DFT results

Within DFT-LDA, Mn1 Ni1 Zr8 (C2/m) is found to have an average DOS within approximately ±0.2 eV of the Fermi level of 1.244 states/eV per atom.
selenium disulfide (SeS2) (Pa-3) was studied in r2SCAN+D3(BJ), where its cell volume per atom equals 19.6 Å³ per atom.
Within DFT (PBEsol), potassium tetratitanate (K2Ti4O9) (C2/m) is found to have a computed energy gap of 3.17 eV. Experimentally, K2Ti4O9 (C2/m) has a band gap of 3.54 eV (optical absorption edge).
urea (CH4N2O) (at a pressure of 3 GPa) was studied in r2SCAN+D3(BJ), where its harmonic mean of the directional hole effective masses equals 4.349 m0.
Within r2SCAN meta-GGA, Ge3Hg3Se5Te (C2/m) is found to have an average distance from the Ge site to its 6 nearest neighbors of 2.875 Å.
Within LAK, HfTaS2Se2 (C2/m) is found to have an average DOS within approximately ±0.2 eV of the Fermi level of 0.352 states/eV per atom.
Co1 Ir2 Zn1 (C2/m) (parallel magnetic moments) was studied in r2SCAN meta-GGA, where its average DOS within approximately ±0.4 eV of the Fermi level equals 0.734 states/eV per atom, its spin polarisation in the vicinity of the Fermi level equals -33.89 % and its highest spin moment of any atom equals 2.093 μB.
Ba2 O10 P2 U1 (C2/m) ((100) plane strained biaxially by +0.75%) was studied in HSE06 hybrid DFT, where its computed energy gap equals 4.37 eV.
Al1 Ge1 Ta1 (Cmcm) was studied in DFT-LDA (remark: doubtful: it includes the strain energy of another functional's geometry), where its ΔE_f equals -0.24 eV atom⁻¹.
Y3Sc2Al2N7 (I4/mmm) was studied in r2SCAN meta-GGA, where its conduction-band effective mass equals 0.24 m0.
Within SCAN, Hf1 O6 Sc1 Ta1 (P-31c) ((0001) plane strained biaxially by -2.25%) is found to have a computed energy gap of 4.14 eV.
Hg3Mg5S7Se (P3m1) was studied in DFT (PBEsol), where its cell volume per atom equals 24.0 Å³ per atom.